Task: estimate the r2SCAN result for B1 calcium polonide.
Answer: ΔH_f -1.6 eV atom⁻¹

Q: What does a search for hops corrected in HSE06 (with a learned potential, which alone relaxed some or all structures) give for calcium nitride chloride (space group R-3m) (ion: Cl, by: vacancy, directions: 1)?
A: The V_Cl hopping barrier E_mig for the easiest percolating pathway at the HSE06 level is 0.95 eV.

Task: estimate the r2SCAN result for the (010) face of cobalt(II) chromate (space group Cmcm).
Answer: surface formation energy 0.6 J m-2

Q: What does G₀W₀@HSE06 give for ZnCN2 (space group I-42d)?
A: The lowest direct QP gap from one-shot GW starting from HSE06 is 6.40 eV and the minimum direct gap minus fundamental gap (G0W0 on HSE06) is 0.36 eV.

Q: What does r2SCAN+U+rVV10 give for CoO2 (space group C2/m)?
A: The modulus of rigidity (G) is 54 GPa and the modulus of elasticity in tension is 142 GPa.

Task: estimate the r2SCANh result for Sr3Cu2Sc2O5S2 (space group I4/mmm).
Answer: average volume per atom 15 Å3/atom
In experiments on Sr3Cu2Sc2O5S2 (I4/mmm), the volume is 15.42 Å³/atom (diffraction).

Task: estimate the the RPA on formation and cohesion (on r2SCAN's orbitals) result for In2HgTe2 (space group Ibam).
Answer: RPA cohesive energy 2.05 eV atom⁻¹

Task: estimate the r2SCAN+rVV10 result for O3-potassium chromium disulfide.
Answer: K_0 64 GPa